Calculated properties

We ran r2SCAN meta-GGA on Hg7InS6Cl5 in P-1 and found that its theoretical Eg (direct) is 1.88 eV.

In the lab, Y2Mo4O15 (P21/c) shows an optical gap of 3.5 eV (roughly, from a Tauc plot for an indirect gap, at an unstated temperature, by diffuse reflectance, on a powder). When Y2Mo4O15 in No. 14 is calculated with BEEF-vdW, the theoretical Eg is 3.36 eV.

When LuCo3B2 in No. 191 is calculated with LAK, the ΔEf is -0.23 eV per atom.

In the lab, KMgF3 (Pm-3m) shows a refractive index of 1.392 (at 589 nm). When perovskite KMgF3 in Pm-3m (on the r2SCAN structure) is calculated with r2SCAN with independent particles and r2SCAN's gap, at 589 nm, the n is 1.44 and the birefringence Δn is 0.000.

When HgSe (F-43m) is measured, the formation enthalpy is -57.011 kJ/mol, or -0.29544 eV/atom (α, 298 K). When zinc-blende HgSe in F-43m is calculated with r2SCANh, the ΔEf is -0.29 eV per atom.

As measured, ZnIn2Te4 (I-4) has a smallest direct gap of 1.87 eV (reflectivity). We ran evGW0 on defect chalcopyrite zinc indium telluride (r2SCAN+rVV10 optimized structure) and found that its theoretical Eg (direct) is 2.03 eV.

As measured, KTaO3 (Pm-3m) has an electronic permittivity of 4.592. When cubic KTO is calculated with HSE06 hybrid DFT, the electronic part of the relative permittivity (εel) is 4.53.

When CsBa2SnS4Cl (P21/c) is measured, the volume is 30.44 Å³/atom (153 K, diffraction). When CsBa2SnS4Cl in No. 14 is calculated with r2SCAN+D3, the mean atomic volume is 30.8 A^3/atom.

We ran r2SCAN+rVV10 on chalcopyrite zinc silicon phosphide and found that its cohesive energy is 3.79 eV per atom.

Experimentally, BeSe (F-43m) has a band gap of 4.0 eV. When zinc-blende beryllium selenide is calculated with r2SCANh, the theoretical Eg is 3.65 eV.

In the lab, RuAl (Pm-3m) shows a volume of 13.39 Å³/atom (diffraction). When B2 RuAl in Pm-3m is calculated with optB88-vdW, the mean atomic volume is 13.5 A^3/atom.

Measurements on Ti2O3 (R-3c) find a formation enthalpy of -1520 kJ/mol (α, 298 K). We ran BEEF-vdW, with its ensemble's spread on corundum-type titanium(III) oxide in No. 167 and found that its ΔEf is -2.88 eV per atom.

In the lab, YNi2B2C (I4/mmm) shows a = 3.528, c = 10.546 Å (polycrystal, X-ray diffraction). When yttrium nickel borocarbide in No. 139 is calculated with rev-vdW-DF2, the lattice parameter a is 3.531 Å and the c is 10.362 Å.

As measured, OsTe2 (Pa-3) has a = 6.38 Å (C2 (pyrite type), diffraction). When OsTe2 in Pa-3 is calculated with BEEF-vdW, the lattice parameter a is 6.501 Å.

Measurements on LiGaS2 (Pna21) find a volume of 19.90 Å³/atom (diffraction). When LiGaS2 in Pna21 is calculated with optB88-vdW, the mean atomic volume is 20.2 A^3/atom.

We ran rVV10 on potassium hexafluoroyttrate in No. 14 (remark: without LO-TO splitting) and found that its ω_max(Γ) is 453 cm⁻¹.

Experiment gives TiRh3 (Pm-3m) a Debye temperature of 526 K (calorimetric). When TiRh3 in No. 221 is calculated with HSEsol, the T_Debye is 539 K.

As measured, Fe2GeO4 (Fd-3m) has an optical gap of 2.3 eV (spinel, single crystal, approximate, optical absorption edge). When spinel iron orthogermanate (geometry: r2SCAN+U) is calculated with B3LYP, the theoretical Eg (direct) is 2.56 eV.

We ran PBE0 on full-Heusler Ru2MnSi and found that its spin moment at the Mn site is 3.70 Bohr magnetons.

Experiment gives Sc2O3 (Ia-3) a refractive index of 1.964 (cubic). We ran BLYP on cubic scandia (remark: of the electrons alone, at long wavelengths) and found that its n is 2.13 and its birefringence Δn is 0.000.

As measured, In2Te3 (F-43m) has a volume of 35.18 Å³/atom (diffraction). When In2Te3 in Imm2 is calculated with r2SCAN meta-GGA, the mean atomic volume is 37.3 A^3/atom.

We ran revTPSS on Heusler Mn2VAl in No. 225 and found that its ΔEf is -0.34 eV per atom.

Experiment gives CaMg(CO3)2 (R-3) a = 4.84, c = 15.96 Å (dolomite). We ran BEEF-vdW on dolomite calcium magnesium carbonate in No. 148 and found that its lattice parameter a is 4.871 Å and its c is 16.342 Å.

When LiSrAlF6 (P-31c) is measured, a = 5.084, c = 10.21 Å (LiCaAlF6 type). We ran PBE+D3 on LiSAF (LiSAF) and found that its lattice parameter a is 5.111 Å and its c is 10.283 Å.

Experimentally, FeCO3 (R-3c) has a formation enthalpy of -740.6 kJ/mol, or -1.535 eV/atom (298 K). We ran BLYP on siderite (iron carbonate) in No. 167 and found that its ΔEf is -1.22 eV per atom.

As measured, YbAs (Fm-3m) has a C44 of 47 GPa (NaCl structure, single crystal, Brillouin scattering). When YbAs in Fm-3m is calculated with revPBE, the C33 is 130 GPa, the C44 is 15.3 GPa and the C66 is 15.3 GPa.

As measured, CsH (Fm-3m) has a bulk modulus of 8 GPa (NaCl structure). When rock-salt cesium hydride (r2SCAN+rVV10 optimized structure) is calculated with AFQMC, under hydrostatic pressure (remark: in a supercell of 8 atoms, carried to the infinite crystal by the RPA), the bulk modulus K is 11 GPa.

In the lab, HgCl2 (Pnma) shows a band gap of 4.4 eV. We ran HSE06+D3 on mercury(II) chloride in No. 62 and found that its theoretical Eg (direct) is 4.26 eV.

In the lab, MgTa2O6 (P42/mnm) shows a band gap of 4.28 eV (absorption edge in optical transmission). When magnesium tantalate in No. 136 is calculated with HSEsol, the theoretical Eg (direct) is 4.50 eV.

We ran HLE17 on K2Au2SnS4 in No. 2 (r2SCAN+rVV10 optimized structure) and found that its theoretical Eg (direct) is 2.29 eV.

We ran GGA-PBE on Na3WO4Cl in No. 129 and found that its theoretical Eg is 4.61 eV.

When Bi2Hg3S2Cl8 in No. 12 is calculated with vdW-DF-cx, the ΔEf is -0.83 eV per atom.